formula & symmetry & case & experiment & functional & remark & result \\
\hline
LuZrSb & P4/nmm & - & - & GGA-PBE & - & magnetic moment 0.00 μB/atom \\
Rh$_{7}$Ga$_{8}$ & Pm-3m & compare: mixture & - & BEEF-vdW against the same mixture & - & energy in BEEF-vdW above the mixture of its competing phases 27 meV per atom \\
SnO doped to 10^17 cm⁻³ with sodium and grown at 400 °C with the anion chemical potential a fraction 1 of the way from the anion-poor to the anion-rich limit & - & - & - & VASP (PBEsol with hybrid band edges) & an upper limit & log10 of the compensating charge per cm³ 12 \\
BaTiGe3O9 & P-6c2 & - & - & r²SCAN & - & theoretical least direct gap 3.78 eV \\
Zn4B6O13 & I-43m & - & volume 9.07 Å³/atom (80 K, diffraction) & r²SCAN & - & volume 9.1 Å³/atom \\
EuF3 & P63/mmc & - & - & the Hubbard-I limit (on PBEsol, with multiplets scaled to measurement) & - & f ion's valence in the Hubbard-I limit 3; energy to bring an electron from the filled bands into the f shell, in the Hubbard-I limit 4.7 eV \\
LaYS$_{3}$ & Pnma & - & - & r2SCAN+rVV10 & - & volume 25.1 Å³/atom \\
Y$_{2}$ScNi$_{2}$ & R-3 & - & - & r²SCAN & - & magnetic moment 0.00 μB/atom \\